DFT results

Within r2SCAN meta-GGA, SrTi2O5 in C2 is found to have a density of 4.47 g/cm³, a formation energy with respect to competing phases of 11 meV per atom and a cohesive energy of 6.57 eV atom⁻¹.
Within r2SCAN meta-GGA, an orthorhombic PbZrO3(001) slab (differently terminated) is found to have a surface energy γ of 0.83 J/m².
Hf2MoC3 in P-3m1, no. 164 was studied in r2SCAN meta-GGA, where its E_f equals -0.72 eV atom⁻¹.
Within r2SCAN meta-GGA, a NiIr7N16(11-1) slab in P1, no. 1 (spin-restricted) is found to have a surface energy γ of 1.24 J/m².
La11ScAu12Bi16 in P-4 was studied in DFT (PBEsol), where its elastic shear modulus equals 37 GPa and its elastic modulus equals 96 GPa.
a Rb3I2Br(101) slab in Immm, no. 71 was studied in r2SCAN+rVV10, where its surface energy γ equals 0.22 J/m².
Within r2SCAN+DMFT at 600 K with a fixed double counting, Fe5GeB2 in I4/mcm, no. 140 (double counting: fixed, kelvin: 600) is found to have a proportion of states on the magnetic ions at the poorer edge of the DMFT band gap, defined as 0 if the gap is absent or set by a broad band of 0.00 %.
Within the study of a defect in HSE06 (with r2SCAN's lattice and size correction), I_O in Ba2Nb2O7 in C2/m, no. 12 is found to have a HSE06 donor charge transition level below the conduction band minimum of 1.63 eV, a HSE06 defect acceptor level above the VBM of 4.76 eV and a HSE06-calculated depth ΔE of the deepest defect level from the closer of Ec and Ev of 1.63 eV.
Within r2SCAN meta-GGA, MgZr4C3 in R-3m, no. 166 is found to have a magnetic moment of 0.00 μ_B/atom.
The (023) surface of Y4AgS2 in Cmcm was studied in r2SCAN meta-GGA, where its work function equals 3.18 eV.
a Hg3Cd8MnTe12(100) slab in P1, no. 1 was studied in r2SCAN+rVV10 (remark: may be polar), where its surface energy γ equals 0.50 J/m².
Be2SeS in P-4m2, no. 115 was studied in r2SCAN+rVV10, where its mean atomic volume equals 15.7 Å3/atom.
rocksalt CaPo was studied in r2SCAN+rVV10, where its bulk modulus B0 equals 37 GPa.
Within DFT (PBEsol), Hf4GaN2 in Cmcm, no. 63 is found to have an elastic shear modulus of 103 GPa and an elastic modulus of 263 GPa.
Within r2SCAN meta-GGA, Tb4GeSi3 in Pmm2, no. 25 (anion: Ge) is found to have a reaction energy for hydrolysis to GeH4 of -2.18 eV per H₂O.
a MgBeTe2(102) slab in I-42d, no. 122 was studied in r2SCAN meta-GGA, where its IP equals 5.76 eV.
AgZn3InS5 in P1, no. 1 was studied in G0W0@r2SCAN, before the exciton, where its theoretical G₀W₀ quasiparticle gap (excitonic effects neglected) equals 2.60 eV.
Tl2Te5 in C2/m, no. 12 was studied in HSE06 hybrid DFT, where its theoretical Eg (direct) equals 0.43 eV and its theoretical band gap with SOC equals 0.00 eV.
Within r2SCAN meta-GGA, SrMg6Ga2 in P4/mmm is found to have a mean atomic volume of 23.5 Å3/atom.
Within r2SCAN meta-GGA, UAu2 in P6/mmm, no. 191 is found to have a formation energy E_f of the most favorable swap defect between two different elements of 3.11 eV.
Sc3AsTe3 in Pm-3m, no. 221 was studied in r2SCAN+rVV10, where its mean atomic volume equals 26.4 Å3/atom.
Within r2SCAN meta-GGA, a γ-Er2Si2O7(011) slab is found to have a surface energy γ of 1.36 J/m².
Cu2CdSnTe4 in I-42m, no. 121 (elements: metals) was studied in r2SCAN+rVV10, where its formation energy E_f of the most favorable swap defect between two different elements equals 0.18 eV.
Within r2SCAN+rVV10, AgAl2AsSe2 in I-4m2, no. 119 is found to have a mean atomic volume of 23.8 Å3/atom.
In the lab, ZnCr2O4 (Fd-3m) shows a volume of 10.32 Å³/atom (298 K, diffraction). spinel ZnCr2O4 was studied in r2SCAN meta-GGA, where its mean atomic volume equals 10.3 Å3/atom.
Within r2SCAN meta-GGA, bcc La is found to have a maximum on-site magnetic moment of 0.34 μB, a spontaneous magnetization of 0.17 T, a magnitude of the spin polarization at the Fermi level of 37 % and an energy change from FM to the most stable non-FM ordering of 19.4 meV per magnetic atom.
Within r2SCAN meta-GGA, a CsKSnS3(20-1) slab in C2/m, no. 12 is found to have a surface energy γ of 0.19 J/m².
Within r2SCAN+rVV10, Li6MgGa2 in P-3m1, no. 164 is found to have an area-weighted mean surface energy from the Wulff construction of 0.76 J/m², a percentage of total facet area from the dominant form in the equilibrium morphology of 25 %, a Wulff shape flatness of 1.04, a Wulff shape elongation of 1, a sphericity of the Wulff shape of 0.96 and a formation energy of a 5-nanometer particle of -0.096 eV atom⁻¹.
Within r2SCAN meta-GGA, Sr3Hg3Sn2 in Cmcm, no. 63 is found to have an E_f of -0.62 eV atom⁻¹.
Within r2SCAN meta-GGA, Ba24Zr5MoO36 in P-3, no. 147 (remark: the magnetic order is undecided) is found to have a maximum on-site magnetic moment of 1.01 μB, a spontaneous magnetization of 0.02 T and an energy change from FM to the most stable non-FM ordering of 0.0 meV per magnetic atom.
Ag3V4O12 in P2/c, no. 13 was studied in r2SCAN+U, where its bulk modulus B0 equals 44 GPa.
Within r2SCAN+U, a BaMn2V2O8(100) slab in I4_1/acd, no. 142 (remark: may be polar) is found to have a surface energy γ of 0.95 J/m².